Al5 As2 P3 [Imm2], (100) facet, 7.9 Å film | HSE06@PBE | E_vac − E_VBM 6.05 eV
Br1 Ga1 S1 [Pmmn], free-standing 2D crystal, 1 layer | PBE0@PBE | E_vac − E_VBM 7.32 eV
chalcopyrite CuInSe2, (110) facet, 10.2 Å film | PBE+D3(BJ) | E_vac − E_VBM 4.97 eV [experimental value: CuInSe2 (I-42d): ionisation energy = 5.65 eV (single crystal, (011) face, photoelectron spectroscopy)]
2H-MoTe2 [P63/mmc], free-standing 2D crystal, 1 layer | rev-vdW-DF2 | E_vac − E_VBM 5.06 eV [experimental value: MoTe2 (P63/mmc): ionisation energy = 4.9 eV ((0001) face, photoemission)]
Ag2 Ce1 Se4 Y1 [C2/m], (100) facet, 18.5 Å film | PBEsol | E_vac − E_VBM 3.81 eV
LiNbO3-type LiTaO3, (11-20) facet, 7.7 Å film | PBEsol | E_vac − E_VBM 7.04 eV
wurtzite BeO [P63mc], (11-20) facet, 10.8 Å film | SCAN | E_vac − E_VBM 7.74 eV
S2 Zr1, free-standing 2D crystal | r2SCAN | E_vac − E_VBM 6.64 eV
Ge2SSe [Pmc21], sheet, 1 layer | LDA | E_vac − E_VBM 5.09 eV [experimental value: Ge2SSe (alloy, Pnma): ionisation energy = 5.6 eV (XPS)]
anhydrite (CaSO4), (100) facet, 10.5 Å film | PBEsol0 | E_vac − E_VBM 9.08 eV
ZB GaAs, (110) facet, 12.1 Å film | PBE+D3(BJ) | E_vac − E_VBM 4.88 eV [experimental value: ionisation energy = 5.56 eV (single crystal, (110) face, cleaved surface, photoelectric yield)]
O4 Si1 Sn1 [P21], (100) facet, 9.3 Å film | PBEsol | E_vac − E_VBM 8.15 eV
Al2 Ga1 N3 [P3m1], (11-20) facet, 9.4 Å film | PBE+D3 | E_vac − E_VBM 5.63 eV
As2 In3 P1 [P3m1], (11-20) facet, 8.5 Å film | PBEsol | E_vac − E_VBM 5.01 eV
Cd1 Hg1 Se3 Zn1 [P3m1], (11-20) facet, 4.2 Å film | PBEsol | E_vac − E_VBM 5.64 eV
CrAsBr [P3m1], sheet, 2 layers | rev-vdW-DF2 (remark: doubtful) | E_vac − E_VBM 5.16 eV
Sn2Ge3SeTe4 [Cm], (010) surface, 4.2 Å film | r2SCAN (remark: doubtful: the k-mesh, or the interpolation on it, may be too coarse) | E_vac − E_VBM 4.58 eV
C2 Si1 Zr1 [R3m], (11-20) facet, 9.9 Å film | PBE0@PBE | E_vac − E_VBM 4.34 eV
Cd2 Mg1 Te3 [P3m1], (11-20) facet, 4.7 Å film | PBE | E_vac − E_VBM 5.59 eV
chalcopyrite AgGaSe2 [I-42d], (110) surface, 4.2 Å film | PBE0@PBE | E_vac − E_VBM 7.08 eV
Bi2 Br1 Cl5, free-standing 2D crystal | MS2 (remark: doubtful) | E_vac − E_VBM 7.71 eV
Al1 As3 Ga2 [Imm2], (100) facet, 8.0 Å film | PBE | E_vac − E_VBM 5.09 eV
Mg1 O2 Zn1, (110)-oriented film, about 8 Å thick ({100} on the underlying cubic axes) | PBE+D3 | E_vac − E_VBM 4.49 eV
CdZn2S2Se [Imm2], (100) surface, 4.0 Å film | HSE06@PBE | E_vac − E_VBM 6.56 eV